Calculated properties

## SiO₂ (P6₅22, No. 179)
HSE06@PBE results
computed E_g (direct): 7.568 eV
observed: SiO2 (P42/mnm): optical gap 8.75 eV (single crystal, 290 K, optical absorption threshold)

## InScO₃ (R3c, No. 161), +2.4% equibiaxial strain in (0001), other strain components zero
DFT (PBE) results
computed E_g (direct): 2.645 eV

## Cd₂SSe (P3m1, No. 156), +0.75% (0001) biaxial strain
DFT (PBEsol) results
computed E_g (direct): 0.647 eV

## GaYN₂ (R3̄m, No. 166), in the unit cell of YInN₂
WC results
computed E_g (direct): 1.003 eV

## Na2LiClBr2 (P3m1), -2% biaxial strain in the (0001) plane
HSE06@PBE results
computed E_g (direct): 5.367 eV

## GeSi5 (P31m)
HSE03 results
computed E_g (direct): 1.246 eV

## HfTi3O8 (P-42m)
PBE0 results
computed E_g (direct): 4.932 eV

## AlAs, -4.5% (001) biaxial strain
GW (G₀W₀@PBE) results
computed E_g (direct): 2.658 eV
observed: unstrained AlAs (zincblende, F-43m): smallest direct gap 3.02 eV (300 K, earlier measurement quoted from literature)

## In₆P₃As₂Sb (P4̄m2, No. 115)
HSE06 hybrid DFT results
computed E_g (direct): 0.676 eV

## Ge8SSe7 (Pm), -1.5% biaxial strain in the (001) plane
LAK results
computed E_g (direct): 0.756 eV

## w-BN
DFT (PBEsol) results
computed E_g (direct): 8.213 eV
observed: BN (hexagonal (h-BN), P63/mmc): smallest direct gap 6.4 eV (film, 300 K, photocurrent spectroscopy)

## MoW₃Se₈ (P6̄m2, No. 187), -3% (0001) biaxial strain
GFN1-xTB (tight binding) results
computed E_g (direct): 1.655 eV

## Ta₂Cd₂O₇ (Fd3̄m, No. 227), shear strain of +4.5% between the [001] and [110] directions
HSE06@PBE results
computed E_g (direct): 4.073 eV

## SnKAs (P6₃mc, No. 186)
HSE06@PBE results
computed E_g (direct): 0.840 eV

## rock-salt RbF (Fm-3m)
HSE06@PBE results
computed E_g (direct): 7.604 eV
observed: band gap 10.3 eV

## CdI2-type SnSe₂, uniaxially strained by -1.5% along [0001]
LDA (VWN) results
remark: doubtful: the gap is so narrow that the bands may be crossed or inverted
computed E_g (direct): 0.491 eV
observed: unstrained SnSe2 (CdI2 type, P-3m1): smallest direct gap 1.97 eV (single crystal, 77 K, allowed direct transitions, optical absorption edge)

## HfSn2S3Se3 (P3m1)
optB86b-vdW results
computed E_g (direct): 1.101 eV

## Ag2In2SSe3 (C2), -2.25% uniaxial strain along [100]
PBE+D3(BJ) results
remark: doubtful: the gap is so narrow that the bands may be crossed or inverted
computed E_g (direct): 0.065 eV

## HfCaRb₂Se₄ (C2/m, No. 12), uniaxially strained by +3.6% along [100]
GW (G₀W₀@PBE) results
computed E_g (direct): 2.112 eV

## Ti₂PbSrO₆ (P4/mmm, No. 123)
DFT (PBE) results
computed E_g (direct): 2.107 eV

## GaN, +2% (0001) biaxial strain
HSE06@PBE results
computed E_g (direct): 2.636 eV
observed: unstrained GaN (wurtzite, P63mc): band gap 3.5 eV (300 K)

## Li₇AgO₄ (R3̄m, No. 166)
DFT (PBEsol) results
computed E_g (direct): 2.567 eV

## PtSe2, sheet
DFT (PBE) results
computed E_g (direct): 1.488 eV

## Ge₂Si (C2/m, No. 12), pressurized to 4 GPa
GFN1-xTB (tight binding) results
computed E_g (direct): 0.679 eV

## Al₂S₃ (Cc, No. 9), in the unit cell of Ga₂S₃
rev-vdW-DF2 results
computed E_g (direct): 2.889 eV
observed: unstrained Al2S3 (α, P61): band gap 4.1 eV (300 K)

## ZrHfO₄ (P2₁, No. 4), +2.4% (010) biaxial strain
PBE0@PBE results
computed E_g (direct): 6.541 eV

## PtSnS₂Se₂, ultrathin sheet, uniaxial ΔL/L_0 = +2% along the in-plane direction orthogonal to a shortest lattice vector
r2SCAN meta-GGA results
computed E_g (direct): 1.544 eV

## Zn₂SrPAs (P3m1, No. 156)
HSE06@PBE results
computed E_g (direct): 1.347 eV

## SnHfS₄ (P3̄m1, No. 164), -1.2% (0001) biaxial strain
PBE0 results
computed E_g (direct): 3.201 eV

## HfSn₃O₈ (C2/m, No. 12)
PW91 results
computed E_g (direct): 1.565 eV

## Sb₂Te₃ (Pnma, No. 62), +3% equibiaxial strain in (100), other strain components zero
r²SCAN0 results
computed E_g (direct): 1.694 eV

## Al₃InN₄ (Cm, No. 8)
DFT (PBEsol) results
computed E_g (direct): 2.407 eV